chalcopyrite ZnSiP2 (I-42d)
functional: Boltzmann equation in r²SCAN
fraction of the phonon thermal conductivity carried by interband tunneling at room temperature (r2SCAN BTE): 0.58 %
κph anisotropy ratio (max/min, 300 K, r2SCAN-BTE): 1.01
lattice thermal conductivity along the least conductive direction at room temperature (BTE, r2SCAN): 27.64 W/(m·K)
average frequency-normalised phonon linewidth at room temperature (Boltzmann transport, r2SCAN): 0.62 %
average κL at room temperature (BTE, r2SCAN): 27.76 W/(m·K)

YZr2N3 (I4/mmm)
functional: PBEsol
G: 161 GPa
Young's modulus E: 392 GPa

KNi4P2 (Cmmm, no. 65)
functional: r2SCAN
G: 29 GPa
Young's modulus E: 76 GPa

stannite-type Ag2ZnSnS4
functional: an optimally tuned hybrid with spin-orbit coupling
calculated energy band gap: 1.61 eV

Mg6GaGe2 (P-62m, no. 189)
functional: r²SCAN+rVV10
spin polarization of the current (negative for minority spin): 0.00 %
root mean square Fermi velocity: 8.14 10⁵ m/s
smallest unscreened plasma frequency for any polarisation direction: 2.81 eV
electron mean free path–resistivity product λρ_0: 23.3 10⁻¹⁶ Ω m²
resistivity × electron MFP, best axis: 12.1 10⁻¹⁶ Ω m²
resistivity–mean free path product along the least favorable axis: 43.5 10⁻¹⁶ Ω m²

Cs2NaBiBr6 (Fm-3m, no. 225)
functional: r²SCAN+rVV10, averaged at 300 K
direction-averaged hole mass: 2.35 m_0

NaInS2 (R-3m, no. 166)
functional: strained cells' stresses (r²SCAN+rVV10)
longitudinal modulus M passed to AMSET: 102 GPa

Na2Lu2B2TeO10 (P21/c)
functional: r2SCAN
cell volume per atom: 11.7 Å3/atom
observed: volume = 11.66 Å³/atom (293 K, diffraction)

MoAlGe (P3212, no. 153)
functional: r2SCAN
G: 121 GPa
Young's modulus E: 295 GPa

Y2Mo3Si4 (011) (P21/c, no. 14)
functional: r2SCAN
γ_surf: 1.95 J m⁻²

Zr4CoGa (P4/mcc, no. 124), non-spin-polarized
functional: r2SCAN
calculated energy band gap: 0.00 eV

Cu2MgSiSe3S (Cm, no. 8)
functional: r²SCAN+rVV10
formation enthalpy: -0.68 eV atom⁻¹

Na2ZnSiO4 (Pc, no. 7), temperature: 600, bands: hse06, carriers: electrons, doping: 19
functional: derived from AMSET without the carriers' screening of phonons (r²SCAN's bands fitted to HSE06's, with spin-orbit coupling), and from the phonons' Boltzmann equation (r²SCAN)
peak n-type ZT at 600 K with the lattice thermal conductivity scaled from 300 K: 0.0334

AgSbTe2 (R-3m), (01-15) surface
functional: r2SCAN
γ_surf: 0.21 J m⁻²

ordered Mg0.25Cd0.75S (P-43m, no. 215)
functional: HSE06 with spin-orbit coupling
calculated energy band gap: 2.67 eV

tetragonal spinel Cu2GeO4
functional: r²SCAN+U
remark: without scattering by spins
BTE-calculated LTC along the a axis at room temperature using r2SCAN+U: 25.51 W/(m·K)
b-axis lattice thermal conductivity κl at room temperature from Boltzmann transport theory at the r²SCAN+U level: 25.51 W/(m·K)
phonon thermal conductivity in the c direction at room temperature from the BTE with r2SCAN+U force constants: 6.47 W/(m·K)
maximum directional κL at room temperature from the r2SCAN+U phonon Boltzmann transport equation: 25.51 W/(m·K)
average κL at room temperature without isotope scattering (r2SCAN+U, phonon BTE): 19.51 W/(m·K)